Computed values

ErSeBr (Pmmn) was studied in HSE06+D3(BJ) (remark: not the ground state), where its calculated band gap equals 2.99 eV.
Within MS1, Mo₂STe₃ (No. 164) (P3m1 configuration, 14% heteroatomic pairs) (remark: doubtful: a label or description may not fit the structure that was computed) is found to have a calculated band gap of 0.00 eV.
Within rev-vdW-DF2, Y3InTe6 (R3m) (remark: doubtful: the gap is so narrow that the bands may be inverted) is found to have a conduction-band effective mass of 0.35 mₑ.
Ag₄Cu₃Al (No. 139) was studied in PET-OMAD-S (machine-learned potential), where its bulk modulus B equals 124 GPa.
Ti₃Ga₂ (No. 127) was studied in DFT-r2SCAN, where its E_f equals -0.46 eV atom⁻¹.
Within r2SCAN+D4, paraelectric thiourea (thiocarbamide) is found to have a reciprocal of the direction-averaged inverse hole effective mass of 1.271 mₑ.
TaFeNi₂ (No. 123) was studied in DFT-PBEsol, where its magnetization M equals 0.20 μB/atom.
VPt₂Al₄ (No. 166) (uniaxial [11̄00] strain of +2%) was studied in PBEsol+DMFT (remark: not the ground state), where its largest lasting magnetic moment of any d shell in the paramagnetic regime equals 2.494 Bohr magnetons and its largest instantaneous d-electron local moment equals 2.909 Bohr magnetons.
Within vdW-DF-C09, Y₄PAsSb₂ (No. 10) (cell parameters taken from Sc₄PAsSb₂) is found to have a density of states within about 0.2 eV of the Fermi energy of 0.169 states/eV per atom.
Sr₂Cu₂BiSb (No. 115) (cell parameters taken from Ca₂Cu₂BiSb) was studied in BEEF-vdW, where its density of states within about 0.4 eV of the Fermi energy equals 0.070 states/eV per atom.
alpha-Fe2O3 (R-3c) was studied in DFT (LDA), where its density of states within about 0.2 eV of the Fermi energy equals 1.304 states/eV per atom, its degree of spin polarisation around E_F equals -26.74 % and its maximum atom-resolved spin moment equals 2.855 Bohr magnetons. Experimentally, Fe2O3 (R-3c) has an ordered moment of 5 μB (α, corundum, for Fe).
Within DFT (LDA), In₄GaP₂As₃ (No. 8) (remark: doubtful: it includes the strain energy of another functional's geometry) is found to have an E_f of -0.23 eV atom⁻¹.
Within HSE06+D3, CuNCO (No. 11) (+0.75% (001) biaxial strain) is found to have a d_max from O to its first coordination shell of 1.179 angstrom and a strain perpendicular to the (001) plane of -0.883 %.
Within DFT-r2SCAN, Ti₄AlN₃ MAX phase (+1% (101̄0) biaxial strain) is found to have a length of lattice vector c of 23.63 angstrom, a ρ of 4.735 g/cm³, an average nearest-neighbor distance ⟨d_NN⟩ of 2.182 angstrom, a shortest N–X distance (X in the first shell) of 2.066 angstrom, a d_max from N to its first coordination shell of 2.145 angstrom and a strain perpendicular to the (101̄0) plane of -0.515 %. In experiments on unstrained Ti4AlN3 (413 MAX phase, P63/mmc), the density is 4.7 g/cm³. In experiments on unstrained Ti4AlN3 (P63/mmc), c = 23.381 Å (powder, X-ray diffraction).
Hf₂Ni₄ZnGa (No. 162) was studied in PET-OMat-S (machine-learned potential), where its E_f equals -0.52 eV atom⁻¹.
Ni₂Nb₂Si₃Ge (No. 99) (cell parameters taken from Ni₂Mo₂Si₃Ge) was studied in AM05, where its calculated band gap equals 0.00 eV.
C₅H₅NO (No. 92) (at a pressure of 2 GPa) was studied in HSE06+D3, where its calculated min. direct gap equals 4.316 eV and its reciprocal of the direction-averaged inverse hole effective mass equals 2.997 mₑ.
PdPtB (No. 43) was studied in DFT-HSE06 (remark: doubtful: it includes the strain energy of another functional's geometry), where its total energy with respect to the Pmn21-ordered phase equals -14.13 meV per atom.
Within DFT-r2SCAN, Sc₃Mn₂Pd (No. 123) is found to have a density of states within about 0.2 eV of the Fermi energy of 0.937 states/eV per atom, a degree of spin polarisation around E_F of -44.84 % and a maximum atom-resolved spin moment of 3.062 Bohr magnetons.
WAg2Ni2 (C2/m) was studied in DFT-r2SCAN, where its mean atomic volume equals 14.2 Å³/atom.
SrCaAg₂AsP (No. 164) (-1.5% (0001) biaxial strain) was studied in DFT-HSE06, where its strain perpendicular to the (0001) plane equals 1.067 %.
Pb₃SrTa₂O₉ (No. 164) was studied in HSEsol, where its calculated band gap equals 3.72 eV.
Within PBEsol+DMFT, TiMn2Se6 (P-3m1) (at 3 GPa) is found to have a calculated band gap of 0.00 eV.
Rh₃Co₄Ni (No. 6) was studied in DFT-PBEsol, where its mean atomic volume equals 11.8 Å³/atom.
Cs2NiBr5 (P4/mmm) was studied in LDA+U, where its maximum atom-resolved spin moment equals 1.327 Bohr magnetons.
Cu₄ZnHgSn₂Se₆Te₂ (No. 8) (under uniaxial strain of +3% in the [010] direction, other dimensions fixed) was studied in DFT-r2SCAN, where its elastic strain energy equals 5.804 meV per atom and its axial stress under uniaxial loading (tensile positive) equals 2.540 GPa.
Within BEEF-vdW, Zr₇AlN₂ (No. 225) is found to have a Poisson's ratio (Hill) of 0.312, a polycrystalline longitudinal sound velocity of 5.920 km/s, a speed of sound (shear waves, polycrystal) of 3.096 km/s and a θ_D from the mean sound velocity of 389.5 K.
Pb4BiSbBr2 (P2/m) was studied in DFT-r2SCAN, where its mean atomic volume equals 34.4 Å³/atom.
BaNiCu2 (R3m) was studied in MACE-MPA-0 (machine-learned potential), where its G_H equals 20.40 GPa, its E_VRH equals 53.74 GPa, its C11 equals 119.0 GPa, its C12 equals 47.44 GPa, its C13 equals 14.42 GPa and its C33 equals 74.28 GPa.
Within TASK, W₂MoSe₄Te₂ (No. 156) (ε_biax = +1.5% in the (0001) plane, all other strains zero) is found to have a conduction-band effective mass of 0.42 mₑ.
Within DFT-r2SCAN, TaV2Ge2 (P4/mbm) (+2% uniaxial strain along [100]) is found to have a length of lattice vector c of 3.277 angstrom, a ρ of 9.573 g/cm³, an average nearest-neighbor distance ⟨d_NN⟩ of 2.542 angstrom, a shortest Ta–X distance (X in the first shell) of 2.621 angstrom, a d_max from Ta to its first coordination shell of 2.637 angstrom and an avg. transverse strain ε_T of -0.777 %.
Ba2NiPtO6 (P3m1) was studied in mBEEF, where its E_f equals -1.89 eV atom⁻¹.